First-principles data

YSc₂Ga₂N₅ in Imm2, no. 44, uniaxial strain ε = +1.6% along [001]; r2SCAN; lattice constant a 3.165 Å; unit-cell edge length b 4.542 Å; c lattice constant 16.02 Å; ρ_calc 5.600 g cm⁻³; average distance from each atom to its closest neighbor 2.177 Å; shortest bond length from Y to its first coordination sphere 2.273 Å
Ni₄GeSi in Pmn2₁, no. 31; PBEsol; lattice constant a 3.744 Å; unit-cell edge length b 4.996 Å; c lattice constant 7.091 Å; ρ_calc 8.401 g cm⁻³; average distance from each atom to its closest neighbor 2.326 Å; shortest bond length from Ge to its first coordination sphere 2.328 Å
TaSbO₅ in I4mm, no. 107, at p = 2.5 GPa; PBE; lattice constant a 5.323 Å; c lattice constant 9.168 Å; ρ_calc 4.893 g cm⁻³; average distance from each atom to its closest neighbor 1.904 Å; shortest bond length from Ta to its first coordination sphere 1.854 Å; longest Ta bond length in the first coordination shell 1.926 Å
BaSrHf2O6 in P4/mmm, -2% uniaxial strain along [001]; PBEsol; lattice constant a 4.149 Å; c lattice constant 8.101 Å; ρ_calc 8.073 g cm⁻³; average distance from each atom to its closest neighbor 2.215 Å; shortest bond length from Sr to its first coordination sphere 2.863 Å; longest Sr bond length in the first coordination shell 2.934 Å
Bi₂CoNiO₆ in P4mm, no. 99, uniaxial strain ε = -2% along [001]; rev-vdW-DF2; lattice constant a 3.728 Å; c lattice constant 8.258 Å; ρ_calc 9.140 g cm⁻³; average distance from each atom to its closest neighbor 1.983 Å; shortest bond length from Co to its first coordination sphere 1.832 Å; longest Co bond length in the first coordination shell 1.886 Å
Pb₃S₂Se in P-3m1, no. 164, uniaxial strain ε = +1.5% along [0001]; PBEsol; lattice constant a 4.199 Å; c lattice constant 10.49 Å; ρ_calc 7.929 g cm⁻³; average distance from each atom to its closest neighbor 2.976 Å; shortest bond length from Pb to its first coordination sphere 2.962 Å; longest Pb bond length in the first coordination shell 3.042 Å
FeNi₂ZnAl₂ in Pm, no. 6; PBE; lattice constant a 6.357 Å; unit-cell edge length b 2.940 Å; c lattice constant 8.095 Å; ρ_calc 6.742 g cm⁻³; average distance from each atom to its closest neighbor 2.473 Å; lattice angle β of the conventional cell 107.7 deg
InAlBi₂ in R-3m, no. 166; PBE; lattice constant a 4.268 Å; c lattice constant 22.27 Å; ρ_calc 7.939 g cm⁻³; average distance from each atom to its closest neighbor 3.021 Å; shortest bond length from Al to its first coordination sphere 2.952 Å; longest Al bond length in the first coordination shell 2.952 Å
MgZnSi₂O₆ in C2/c, no. 15; r2SCAN; lattice constant a 9.680 Å; unit-cell edge length b 9.072 Å; c lattice constant 5.281 Å; ρ_calc 3.699 g cm⁻³; average distance from each atom to its closest neighbor 1.695 Å; lattice angle β of the conventional cell 110.5 deg
ZnP₄ (zinc tetraphosphide) in P4₁2₁2, no. 92; r2SCAN; lattice constant a 5.013 Å; c lattice constant 14.51 Å; ρ_calc 3.447 g cm⁻³; average distance from each atom to its closest neighbor 2.244 Å; vs experiment: a = 5.015, c = 14.54 Å
Ni₃Zn₃Sn₂ in Pmm2, no. 25, uniaxial strain ε = -2% along [001]; PBE; lattice constant a 4.396 Å; unit-cell edge length b 5.714 Å; c lattice constant 4.801 Å; ρ_calc 8.394 g cm⁻³; average distance from each atom to its closest neighbor 2.569 Å; shortest bond length from Ni to its first coordination sphere 2.491 Å
Ga3B2As4Sb in R3m, +1% biaxial strain in the (0001) plane; PBE; lattice constant a 3.910 Å; c lattice constant 47.95 Å; ρ_calc 5.119 g cm⁻³; average distance from each atom to its closest neighbor 2.297 Å; shortest bond length from B to its first coordination sphere 2.080 Å; longest B bond length in the first coordination shell 2.342 Å
HfZrTi₂O₈ in I-4, no. 82; PBEsol; lattice constant a 4.937 Å; c lattice constant 10.37 Å; ρ_calc 6.485 g cm⁻³; average distance from each atom to its closest neighbor 1.894 Å
Mn3Fe4Co in C2/m; PBEsol; lattice constant a 7.904 Å; unit-cell edge length b 5.539 Å; c lattice constant 5.603 Å; ρ_calc 8.499 g cm⁻³; average distance from each atom to its closest neighbor 2.413 Å; lattice angle β of the conventional cell 134.6 deg
NbOI₂ (niobium oxydiiodide) in C2, no. 5, uniaxial strain ε = -1% along [001]; PBE+D3(BJ); lattice constant a 15.22 Å; unit-cell edge length b 3.893 Å; c lattice constant 7.436 Å; ρ_calc 5.669 g cm⁻³; average distance from each atom to its closest neighbor 2.340 Å; shortest bond length from Nb to its first coordination sphere 1.853 Å; vs experiment: NbOI2 (C2): a = 15.18, b = 3.92, c = 7.52 Å (on the paper's own axes)
Zn₂NBr, sheet; PBE; lattice constant a 3.534 Å; average distance from each atom to its closest neighbor 2.107 Å; z_max − z_min of the atomic positions 3.670 Å; shortest bond length from Zn to its first coordination sphere 1.905 Å; longest Zn bond length in the first coordination shell 2.051 Å
SiSn in P63mc, +0.5% biaxial strain in the (0001) plane; PBE; lattice constant a 4.297 Å; c lattice constant 7.029 Å; ρ_calc 4.337 g cm⁻³; average distance from each atom to its closest neighbor 2.631 Å; shortest bond length from Si to its first coordination sphere 2.631 Å; longest Si bond length in the first coordination shell 2.638 Å
Fe₃CoB₄ in Pm, no. 6, uniaxial strain ε = +1% along [001]; PBE; lattice constant a 3.962 Å; unit-cell edge length b 2.958 Å; c lattice constant 5.423 Å; ρ_calc 7.047 g cm⁻³; average distance from each atom to its closest neighbor 1.959 Å; shortest bond length from B to its first coordination sphere 1.792 Å
Nb₂SiC in P4/mmm, no. 123, (001)-plane biaxial strain: +1%; PBE; lattice constant a 3.454 Å; c lattice constant 4.830 Å; ρ_calc 6.508 g cm⁻³; average distance from each atom to its closest neighbor 2.415 Å; shortest bond length from Nb to its first coordination sphere 2.415 Å; longest Nb bond length in the first coordination shell 2.443 Å
Sr₂TiNbO₆ in P4/mmm, no. 123, at p = 9 GPa; r2SCAN; lattice constant a 3.922 Å; c lattice constant 7.830 Å; ρ_calc 5.681 g cm⁻³; average distance from each atom to its closest neighbor 2.100 Å; mean Ti-site bond distance (CN = 6) 1.954 Å
Pt in Fm-3m, at 6 GPa; PBEsol; lattice constant a 3.891 Å; ρ_calc 22.00 g cm⁻³; average distance from each atom to its closest neighbor 2.751 Å; shortest bond length from Pt to its first coordination sphere 2.751 Å; longest Pt bond length in the first coordination shell 2.751 Å; ΔV/V -1.944 %; vs experiment: Pt (cubic, Fm-3m) at ambient pressure: density = 21450 kg/m³ (293 K); Pt (fcc, Fm-3m) at ambient pressure: a = 3.92 Å
AuAg2CuIn in R3m, at 4 GPa; r2SCAN; lattice constant a 2.963 Å; c lattice constant 33.29 Å; ρ_calc 11.63 g cm⁻³; average distance from each atom to its closest neighbor 2.745 Å; shortest bond length from In to its first coordination sphere 2.717 Å; longest In bond length in the first coordination shell 2.963 Å
In3Ga2As2Sb3 in Cm, +1.5% uniaxial strain along [100]; PBEsol; lattice constant a 14.75 Å; unit-cell edge length b 4.357 Å; c lattice constant 10.71 Å; ρ_calc 5.592 g cm⁻³; average distance from each atom to its closest neighbor 2.601 Å; shortest bond length from As to its first coordination sphere 2.481 Å
V₂AlGaO₆ in R3, no. 146; PBEsol; lattice constant a 4.909 Å; c lattice constant 13.69 Å; ρ_calc 5.137 g cm⁻³; average distance from each atom to its closest neighbor 1.905 Å